Simulation summary

[r²SCAN] MnSnF6 [No. 225] (remark: not the ground state; doubtful): hole mass (harmonic mean over directions) = 2.048 m_e
[PBEsol] ScRuGa [Imma] (remark: without LO-TO splitting): top optical phonon = 340 cm-1
[HSE06] Y2PdAg [No. 225]: theoretical band gap = 0.00 eV
[PBEsol] Cd4Al3GaAs4O4 [P1]: bulk modulus = 77 GPa
[WC] wurtzite CdSe [P63mc], at 2 GPa: volume = 27.1 Å³/atom; vs expt.: CdSe (P63mc) at ambient pressure: volume 28.05 Å³/atom (diffraction)
[HSE06] CaCoGeSi2 [No. 107] (remark: without LO-TO splitting): top optical phonon = 400 cm-1
[rVV10] Sr2SnPbBr8 [No. 12]: hole mass (harmonic mean over directions) = 0.982 m_e, shear modulus (Hill average) = 7.73 GPa, Young's modulus (Hill average) = 20.21 GPa, highest zone-centre vibration of the computed cell = 159.8 cm⁻¹, energy of mixing from SrSnBr4 and SrPbBr4 in the P2/m structure = 0.063 meV/atom, Poisson's ratio (Hill average) = 0.308
[HSE06] ScZrRuRh [No. 216]: theoretical band gap = 0.00 eV